First-principles data

| crystal | symmetry | case | functional | remark | result | lab value |
|---|---|---|---|---|---|---|
| (100) GdCu₂Ge₂ surface | I4/mmm | t_film = 4.0 Å | PBEsol | - | work function 4.22 eV | - |
| Cs3ZnH5 | I4/mcm | - | LDA | - | computed largest energy gap near the Fermi level 2.389 eV; computed gap between the highest occupied and lowest unoccupied levels 2.389 eV | - |
| CaScNi2Al4 | Amm2 | (010) surface, 4.0 Å film | PET-OMat-S (machine-learned potential) | - | E_surf 1.34 J m⁻² | - |
| PtSe₂Br₂ | C2/m | atomically thin sheet, N = 3 layers | r2SCAN+rVV10 | - | computed smallest direct gap 1.133 eV | - |
| (11-20) Cs₂K₂HgSb₂ surface | R-3m | t_film = 9.1 Å | r²SCAN | - | E_surf 0.22 J m⁻² | - |
| YSc₄In₃N₈ | C2/m | neutral nitrogen vacancy (V(N)) (next to 2 In and 4 Sc), 32-site supercell | r²SCAN | - | computed largest energy gap near the Fermi level 0.929 eV; computed gap between the highest occupied and lowest unoccupied levels 0.000 eV | - |
| SrGeO3 | Pm-3m | - | HSE06 | - | computed largest energy gap near the Fermi level 2.080 eV; computed gap between the highest occupied and lowest unoccupied levels 2.080 eV | band gap = 2.8 eV (cubic perovskite) |
| SrAuBi | F-43m | (110) surface, 12.5 Å film | PBEsol | - | E_vac − E_VBM 3.63 eV | - |
| MgLaPt | P4/nmm | iridium substituting for platinum (Ir(Pt)), 1/8 substitution | r²SCAN | - | mean density of states in a window of roughly ±0.4 eV centred on EF 0.626 states/eV per atom | - |
| (110) Au₄Sn₂Bi₃ surface | C2/m | t_film = 7.9 Å | optB88-vdW | doubtful: it includes the strain energy of another functional's geometry | E_surf 0.50 J m⁻² | - |
| Sr2ScSbO6 | P21/c | (010) surface, 11.4 Å film | r²SCAN | - | E_vac − E_VBM 6.28 eV | - |
| W3MoSe2Te6 | P-6m2 | - | r2SCAN+rVV10 | - | length of lattice vector a 3.474 angstrom; unit-cell parameter c 27.93 angstrom | - |
| β-TeO₃ | - | tin substituting for tellurium (Sn(Te)), 1/8 substitution | r²SCAN | - | length of lattice vector a 4.965 angstrom; unit-cell parameter c 13.25 angstrom; average distance from the dopant site to its 6 nearest neighbors 2.027 angstrom; ΔV/V (per-atom volumes) 2.152 % | - |
| Pt₂AgGe | C2/m | - | HSE06 | - | V/N 15.9 Å³/atom | - |
| Bi₃Se₄ | R-3m | zirconium substituting for bismuth (Zr(Bi)) (site 2 of 2), 1/12 substitution | r2SCAN+D3(BJ) | - | mean density of states in a window of roughly ±0.4 eV centred on EF 0.503 states/eV per atom | - |
| CsSnF2Br | Cm | (010) surface, 7.1 Å film | HSE06 | - | computed smallest direct gap 4.096 eV | - |
| SrAgVO₄ | P2₁/m | - | r2SCANh | - | computed largest energy gap near the Fermi level 3.608 eV; computed gap between the highest occupied and lowest unoccupied levels 3.608 eV | - |
| ordered PtSe₁.₅Te₀.₅ | P2/m | atomically thin sheet, 1L | BEEF-vdW | - | computed bandgap energy 0.50 eV | - |
| AgFeZr2F11 | C2/m | - | r2SCAN+rVV10 | - | computed largest energy gap near the Fermi level 1.728 eV; computed gap between the highest occupied and lowest unoccupied levels 1.225 eV | - |
| (010) TiRu₆Al₅ surface | Cmmm | t_film = 19.0 Å | HSE06 | doubtful: it includes the strain energy of another functional's geometry | E_surf 2.44 J m⁻² | - |
| Li₃Hg₂In₃SeS₇ | P1 | - | TPSS | doubtful: it includes the strain energy of another functional's geometry | E_f -0.74 eV/atom | - |
| Sc2TiVO6 | R3 | neutral Sc vacancy (site 2 of 2), 40-atom cell, from the pure elements | HSE06 | not the ground state; doubtful: it includes the strain energy of another functional's geometry | defect formation enthalpy ΔHf 5.56 eV | - |
| Pt₂Cu | - | (0001)-oriented film, thickness of about 13 Å, with substitution of the outermost Pt by Au | PBEsol | - | mean density of states in a window of roughly ±0.2 eV centred on EF 0.526 states/eV per atom | - |
| Sc₈GeAs₅ | I-4 | lutetium substituting for scandium (Lu(Sc)) (site 2 of 2), 1/16 substitution | r²SCAN | - | mean density of states in a window of roughly ±0.4 eV centred on EF 0.854 states/eV per atom | - |
| Zr2WTi2C5 | R-3m | - | PBEsol | - | mean density of states in a window of roughly ±0.4 eV centred on EF 0.250 states/eV per atom | - |
| (11-20) V₄InC₂Sb surface | P-6m2 | t_film = 4.6 Å | r²SCAN | - | mean NN distance 2.142 angstrom; separation of the film's two opposite outermost atomic planes 3.944 angstrom; minimum interatomic distance 1.911 angstrom | - |
| VIr₃ | Pm-3m | arsenic substituting for iridium (As(Ir)), 4.17% As doping | r²SCAN | - | length of lattice vector a 3.814 angstrom; average distance from the dopant site to its 12 nearest neighbors 2.737 angstrom; ΔV/V (per-atom volumes) 0.326 % | - |
| Pt2S3Se | - | sheet | HLE17 | - | E_vac − E_VBM 7.57 eV | - |
| Sc₃SiTe₂ | C2/m | phosphorus substituting for tellurium (P(Te)) (site 2 of 3), 1/12 substitution | r²SCAN | - | length of lattice vector a 7.025 angstrom; lattice constant b 12.10 angstrom; unit-cell parameter c 7.047 angstrom; average distance from the dopant site to its 6 nearest neighbors 2.765 angstrom; ΔV/V (per-atom volumes) -1.650 % | - |
| MgAu8Al2 | P-1 | - | HISS | - | mean density of states in a window of roughly ±0.4 eV centred on EF 0.190 states/eV per atom | - |
| ScBi2SbSe6 | Cm | - | HISS | - | computed smallest direct gap 1.786 eV; mh* (harmonic average over directions) 0.659 m_e | - |
| (100) tetragonal double perovskite Ba₂HoTaO₆ surface | - | t_film = 5.9 Å | PBEsol | - | E_surf 1.01 J m⁻² | - |